Computed values

Crystal & Space group & Case & Theory & Result & measured \\
\hline
HfCd$_{2}$ & P6$_{3}$/mmc & +2% equibiaxial strain in (0001), other strain components zero & GGA-PBE & density of states N(E) averaged over approximately E$_{F}$ ± 0.4 eV 0.980 states/eV per atom; strain energy E$_{s}$ 10.88 meV/atom; ⟨σ$_{∥}$⟩ (tension positive) 3.691 GPa & - \\
zinc-blende SnC & F-43m & - & PET-MAD-S 1.6+D3(BJ) (machine-learned potential) & mean atomic volume 15.9 Å³ per atom & - \\
Al$_{5}$BN$_{6}$ & R3 & +1% equibiaxial strain in (0001), other strain components zero & PBE0@PBE & calculated bandgap 6.21 eV & - \\
Sr$_{4}$Fe$_{4}$O$_{11}$ & Cmmm & uniaxially strained by -2% along [001] & r²SCAN & density of states N(E) averaged over approximately E$_{F}$ ± 0.4 eV 0.193 states/eV per atom; spin polarization around the Fermi energy -39.04 %; maximum local spin moment 3.824 μB; strain energy E$_{s}$ 4.189 meV/atom; uniaxial stress σ (positive in tension) -5.398 GPa & unstrained Sr4Fe4O11 (orthorhombic oxygen-vacancy-ordered perovskite, Cmmm): ordered moment 3.55 μB (powder, for Fe, neutron diffraction) \\